Simulation summary

Calculations on LaTaO4 [Pbca] with HSE06 yield a computed energy gap of 3.98 eV.

Calculations on RuK2Cl6 [P-3m1] with rSCAN yield a DOS within ~0.2 eV of EF of 0.467 states/eV per atom, a spin polarization P close to the Fermi level of -100 % and a maximum spin magnetic moment on a single atom of 1.359 Bohr magnetons.

Calculations on W4ReMo3Sn4 [Amm2] with r2SCAN+rVV10 yield a mean atomic volume of 18.4 Å3/atom.

Calculations on C8H7BrO2Ru [P-1] (at 2 GPa) with rVV10 (remark: without LO-TO splitting) yield a highest-frequency Γ mode without LO–TO splitting of 3212 cm⁻¹.

Calculations on Be2CaNa2F8 [R-3m] with mBJ (remark: doubtful) yield an electron band mass of 7.89 m_0.

Calculations on pyrochlore Sn2Bi2O7 with r²SCAN yield an electron band mass of 0.39 m_0.

With r2SCAN+D3(BJ), we obtain for C6H6BrN [P21/m] (at 6 GPa) an electron band mass of 2.55 m_0.

Calculations on PtBa2KO6 [P4/mmm] with vdW-DF-cx (remark: doubtful) yield a DOS within ~0.2 eV of EF of 1.030 states/eV per atom.

With PET-MAD-S 1.6 (machine-learned potential), we obtain for AgY3As2Te2 [P-4m2] a min. optical phonon freq. at Γ (imag. as negative) of 14.71 cm⁻¹.

With HSE06, we obtain for RhSrNaF6 [P312] (+1.6% biaxial strain in the (0001) plane) a computed energy gap of 4.65 eV.

With SevenNet-0 (machine-learned potential), we obtain for BaRuF6 [R-3m] (remark: without LO-TO splitting) a highest-frequency Γ mode without LO–TO splitting of 558 cm⁻¹.

Calculations on Zn2Cu2Sr3As4 [P-3m1] with LDA yield a DOS within ~0.4 eV of EF of 0.104 states/eV per atom.

Calculations on NiPt6In [P4/mmm] with GGA-PBEsol yield a mean atomic volume of 14.9 Å3/atom.

With GGA-PBEsol, we obtain for SnZnCdSe4 [I-4] a formation energy per atom of -0.48 eV per atom.

With r²SCAN, we obtain for LaCa3Se4 [Cmmm] a DOS within ~0.2 eV of EF of 0.276 states/eV per atom.

Calculations on C2H2N6O4 [P21/c] (at 6 GPa) with LDA (remark: doubtful) yield an electron band mass of 4.52 m_0.

With GGA-PBEsol, we obtain for VTiN2 [R-3m] (-2.25% biaxial strain in the (0001) plane, other dimensions held) a computed energy gap of 0.00 eV.

With r²SCAN, we obtain for WZr4N4 [I4/m] a DOS within ~0.2 eV of EF of 0.193 states/eV per atom.

With HISS+SOC, we obtain for C12H8AuN5O3 [C2] a computed minimum direct band gap of 3.045 eV and a reciprocal of the direction-averaged inverse hole effective mass of 1.766 m_0.

With r²SCAN, we obtain for Au2PtSc3 [P4/mmm] (on the lattice of Sc3PtNi2) a mean nearest-neighbour (NN) spacing of 2.757 Å and an average distance from the Au site to its 8 nearest neighbors of 2.788 Å.

With PET-OMat-S (machine-learned potential), we obtain for Al3AgTi2 [P63/mmc] a B0 of 113 GPa.

With HSE06, we obtain for PbCuH6 [R-3m] a computed energy gap of 0.00 eV.

Calculations on MoCdF6 [R-3] (-0.8% biaxial strain in the (0001) plane) with HSE06 (remark: doubtful: it relaxed to a cell whose proportions differ from the given one's by over 8%) yield a magnetic moment per atom of 0.25 Bohr magnetons per atom.

Calculations on RbCs2AsF6 [Fm-3m] (+2.4% biaxial strain in the (110) plane, other dimensions held) with GGA-PBEsol yield a total energy per atom referenced to zero strain of 4.670 meV per atom and an average in-plane stress (σxx + σyy)/2 (tensile > 0) of 1.391 GPa.

With LDA, we obtain for Ir2Mn [C2/m] (remark: not the ground state; doubtful) a DOS within ~0.2 eV of EF of 0.919 states/eV per atom.

Calculations on Rh2BaS6 [P-31m] with r²SCAN yield a density of 4.708 g/cm^3, a mean nearest-neighbour (NN) spacing of 2.372 Å, a cell parameter a of 6.845 Å, a cell length c of 4.654 Å and an average distance from the Ba site to its 6 nearest neighbors of 3.084 Å.

With LAK, we obtain for AlInO3 [Pm-3m] (remark: doubtful) a DOS within ~0.2 eV of EF of 0.219 states/eV per atom.

With HSE06+D3(BJ), we obtain for TiSe2 [R-3m] (+2.4% biaxial strain in the (0001) plane) (remark: doubtful) a computed minimum direct band gap of 0.774 eV. In experiments on TiSe2 (P-3c1), the band gap is 0.09 eV (film, 3 layers, 10 K, ARPES).

With PET-OMat-S (machine-learned potential), we obtain for InPt6Mn [P4/mmm] a formation energy per atom of -0.36 eV per atom.

Calculations on K3AsS4 [I-43m] with r²SCAN yield an electron band mass of 0.78 m_0.

Calculations on ordered Cd0.5Hg0.5S [P21/m] with GLLB-SC yield an electron band mass of 0.20 m_0.

With HSE06, we obtain for La3MgN [Pmmm] (-3% biaxial strain in the (010) plane) a computed energy gap of 0.00 eV.